Q: What does HSE06 give for WMo10 (space group C2/m)?
A: The density of states within about 0.4 eV of the Fermi level is 0.451 states/eV per atom.

Task: estimate the CHGNet 0.3.0 (machine-learned potential) result for MgLa₂CoO₆ (space group R3̄) (+0.8% uniaxial deformation along [0001]).
Answer: volume 11.8 Å³/atom

Task: estimate the r2SCAN result for LaPtGaSi (space group Cmcm).
Answer: density of states within about 0.2 eV of the Fermi level 0.404 states/eV per atom

Q: What does HSE06 give for Ga₄AsBi₃ (space group P4̄3m)?
A: The theoretical band gap is 0.00 eV.

Q: What does TM give for MgTiZn (space group P4/nmm)?
A: The density of states within about 0.2 eV of the Fermi level is 0.644 states/eV per atom.

Q: What does HSE06 give for ZrNiZnSi₂ (space group I4̄m2)?
A: The density of states within about 0.2 eV of the Fermi level is 0.204 states/eV per atom, the shear modulus (Hill average) is 73.90 GPa, the Young's modulus (Hill average) is 191.1 GPa, the elastic constant C11 is 234.1 GPa, the elastic constant C12 is 109.1 GPa and the elastic constant C13 is 110.7 GPa.

Task: estimate the MS0 result for In₄GaN₄As (space group I4̄m2).
Answer: volume 16.8 Å³/atom

Q: What does N12-SX give for monoclinic AgCNS (+1.5% uniaxial deformation along [100])?
A: The theoretical band gap is 3.44 eV.
In the lab, AgCNS (C2/c) shows a band gap of 3.4 eV (powder, nanostructure, diffuse reflectance).

Q: What does HSE06 give for Mg₂Al₂MnS₆ (space group C2/m)?
A: The net magnetic moment is 0.45 μB/atom.

Task: estimate the HSE06 result for CaAuGa₆ (space group P4/mmm).
Answer: density of states within about 0.2 eV of the Fermi level 0.234 states/eV per atom

Q: What does SCAN+rVV10 give for ZnMoN₂ (space group P3m1) (remark: doubtful: it includes the strain energy of another functional's geometry)?
A: The energy relative to the P63/mmc order is 466.4 meV/atom.

Task: estimate the vdW-DF2 result for Fe₃Co₃Cu₄ (space group P3m1) (same cell size and shape as Fe₃Co₃Pd₄).
Answer: density of states within about 0.2 eV of the Fermi level 0.918 states/eV per atom, spin polarisation near the Fermi level -61.83 % and largest spin moment on one atom 2.625 μB

Q: What does r²SCAN+D3(BJ) give for alpha-tetrathiafulvalene (C₆H₄S₄) (space group P2₁/c) (under an applied pressure of 6 GPa)?
A: The volume is 10.9 Å³/atom.
In experiments on C6H4S4 (P21/c) at ambient pressure, the volume is 14.38 Å³/atom (290 K, diffraction).

Task: estimate the GW (G0W0 from r²SCAN) result for ordered GaAs₀.₄Sb₀.₆ (space group I4̄m2) (uniaxial ε_[110] = +2.4%, ε_⊥ = 0).
Answer: theoretical band gap 0.72 eV

Q: What does HSE06+D3(BJ) give for Ag₂TeCl₆ (space group R3) (R3 ordering, 33% unlike pairs) (remark: doubtful: it includes the strain energy of another functional's geometry)?
A: The energy relative to the R-3 order with 67% unlike pairs is 47.07 meV/atom.

Task: estimate the r²SCAN+rVV10 result for AgSnGaF6 (space group P3) (-0.75% biaxial strain in the (0001) plane).
Answer: theoretical smallest direct gap 4.180 eV